ordered Cs<sub>0.5</sub>K<sub>0.5</sub>IO<sub>3</sub> in #6 was studied in DFT-PBEsol (remark: doubtful: the cell and its end members may not have kept one structure), where its enthalpy of mixing ΔH<sub>mix</sub> from the Pmn21 end members CsIO<sub>3</sub> and KIO<sub>3</sub> equals 5.875 meV/atom.

RbSb<sub>2</sub> (110) in #12 (8.0 Å slab) was studied in DFT-r2SCAN, where its surface energy per unit area equals 0.33 J m⁻².

Within DFT-PBEsol, RuRh<sub>2</sub>Pt in #139 is found to have an elastic tensor component C<sub>13</sub> of 216.8 GPa, an elastic tensor component C<sub>33</sub> of 489.0 GPa, an elastic tensor component C<sub>44</sub> of 218.9 GPa, a Poisson's ratio ν<sub>H</sub> in the Hill approximation of 0.254, an isotropic aggregate V<sub>P</sub> of 6.049 km/s and a polycrystalline shear wave velocity of 3.476 km/s.

Within DFT-PBEsol, Sc<sub>3</sub>Ir<sub>2</sub>Co (10-10) in #164 (7.7 Å slab) is found to have a mean distance to the closest neighbouring atom of 2.574 Å, a vertical distance between the film's topmost and bottommost nuclei of 6.473 Å and a separation of the closest pair of atoms of 2.336 Å.

Within DFT-r2SCAN, RbCuFCl<sub>2</sub> in #140 is found to have an enthalpy of formation of -1.65 eV/atom.

The (001) surface of RbMnO4 in Pnma (7.6 Å film) was studied in DFT-HSE06, where its calculated E<sub>g</sub> equals 3.70 eV.

MnHfF6 in R-3 was studied in DFT-r2SCAN (remark: doubtful), where its directionally averaged hole effective mass (harmonic mean) equals 2.284 m₀.

MgHf<sub>2</sub>C (11-20) in #160 (6.5 Å slab) was studied in DFT-PBEsol, where its average DOS within approximately ±0.2 eV of the Fermi level equals 0.672 states/eV per atom.

FeCu<sub>4</sub>Se<sub>3</sub>S in #8 was studied in DFT-r2SCAN, where its average DOS within approximately ±0.4 eV of the Fermi level equals 0.352 states/eV per atom, its spin polarization around the Fermi energy equals 56.65 %, its highest spin moment of any atom equals 3.314 μB and its enthalpy of mixing ΔH<sub>mix</sub> from the I-42m end members FeCu<sub>4</sub>S<sub>4</sub> and FeCu<sub>4</sub>Se<sub>4</sub> equals 0.869 meV/atom.

Sc<sub>6</sub>Pb<sub>2</sub>S in #164 was studied in DFT-r2SCAN, where its mass per unit volume equals 5.851 g/cm^3, its mean distance to the closest neighbouring atom equals 2.639 Å, its a-axis lattice constant equals 6.558 Å, its c equals 5.457 Å and its Pb–neighbour distance averaged over the 12 closest atoms equals 3.270 Å.

Within optB88-vdW, Ta<sub>3</sub>Mo<sub>3</sub>C<sub>4</sub>N<sub>2</sub> in #3 is found to have a calculated E<sub>g</sub> of 0.00 eV.

Within DFT-HSE06, the (11-20) surface of Rh3NiGa2 in P-3m1 (4.2 Å film) (remark: doubtful) is found to have an average DOS within approximately ±0.2 eV of the Fermi level of 0.315 states/eV per atom.

Within DFT-PBEsol, Mn3GaN in R-3m is found to have an a-axis lattice constant of 5.265 Å and a c of 6.447 Å.

Pt<sub>2</sub>Ni<sub>3</sub> (101) in #139 (7.9 Å slab) was studied in DFT-r2SCAN, where its surface energy per unit area equals 2.17 J m⁻².

Mg<sub>4</sub>RhAu<sub>2</sub>Ag in #166 was studied in DFT-r2SCAN, where its calculated E<sub>g</sub> equals 0.00 eV.

B substituting for C (site 3 of 3) in Hf4NbC5 in R-3m (1 in 20) was studied in mBEEF, where its average DOS within approximately ±0.4 eV of the Fermi level equals 0.191 states/eV per atom.

Within DFT-r2SCAN, Sr<sub>2</sub>AlGeP in #11 is found to have an average distance between each P atom and its closest neighbour of 2.275 Å.

Substitutional nickel on the copper site in CoCuSn<sub>4</sub> in #123 (sublattice concentration 1/4) was studied in DFT-HSE06, where its average DOS within approximately ±0.4 eV of the Fermi level equals 0.332 states/eV per atom.

Within DFT (LDA), In<sub>2</sub>B<sub>2</sub>PAs<sub>3</sub> in #115 is found to have an average DOS within approximately ±0.4 eV of the Fermi level of 0.085 states/eV per atom.

LaMoO<sub>4</sub> (010) in #15 (17.2 Å slab) was studied in DFT-PBEsol, where its surface energy per unit area equals 0.87 J m⁻².

Within r2SCAN+D3(BJ)+SOC, Ti<sub>7</sub>Rh (100) in #71 (7.7 Å slab) is found to have a WF of 3.45 eV.

A sheet of GeSb2Te4 in Pbam (1 layer) was studied in r2SCAN+rVV10, where its enthalpy of formation equals 0.08 eV/atom.

La<sub>2</sub>Ru<sub>2</sub>Ga<sub>2</sub>C (100) in #12 (12.9 Å slab) was studied in DFT-HSE06, where its WF equals 3.55 eV.

ordered WSe<sub>0.5</sub>Te<sub>1.5</sub> in #11 was studied in vdW-DF2, where its conduction-band effective mass equals 0.59 m₀.

Within DD-RSH-CAM, substitutional sulfur on the oxygen site (site 1 of 3) in FeSeO<sub>3</sub>F in #14 (sublattice concentration 1/24) (remark: not the ground state) is found to have a calculated widest band gap in the vicinity of the Fermi level of 4.237 eV, a calculated HOMO-LUMO gap of 4.237 eV, a total spin moment m<sub>s</sub> of the cell of 40 μB and a highest spin moment of any atom of 4.470 μB.

The neutral copper interstitial in PbCdSn<sub>2</sub>Se<sub>4</sub> in #2 (pure-element reservoirs, 32-atom supercell) was studied in DFT-r2SCAN, where its formation enthalpy equals 1.46 eV.

Within LAK, In<sub>3</sub>PAs<sub>2</sub> in #44 is found to have a directionally averaged hole effective mass (harmonic mean) of 0.152 m₀.

Within DFT (LDA), ordered In<sub>0.4</sub>Ga<sub>0.6</sub>As<sub>0.8</sub>Sb<sub>0.2</sub> (100) in #119 (8.4 Å slab) is found to have an ionization energy of 4.57 eV.

Within DFT-HSE06, BeZnSiGeAs<sub>4</sub> in #82 is found to have a directionally averaged hole effective mass (harmonic mean) of 0.198 m₀ and an enthalpy of mixing ΔH<sub>mix</sub> from the I-4 end members BeZnGe<sub>2</sub>As<sub>4</sub> and BeZnSi<sub>2</sub>As<sub>4</sub> of 3.834 meV/atom.

Within DFT-PBEsol, Y<sub>2</sub>OsNiGe<sub>4</sub> in #6 is found to have an average DOS within approximately ±0.4 eV of the Fermi level of 0.503 states/eV per atom.

Substitutional selenium on the oxygen site (site 1 of 3) in triclinic strontium magnesium molybdate (sublattice concentration 1/18) was studied in HISS, where its calculated widest band gap in the vicinity of the Fermi level equals 2.866 eV and its calculated HOMO-LUMO gap equals 2.866 eV. When undoped Sr2MgMoO6 (P-1) is measured, the optical gap is 2.7 eV (at room temperature, from the onset of optical absorption).

The (100) surface of GaAlAs2 in Imm2 (7.4 Å film) was studied in PET-OMAD-S (machine-learned potential), where its surface energy per unit area equals 0.39 J m⁻².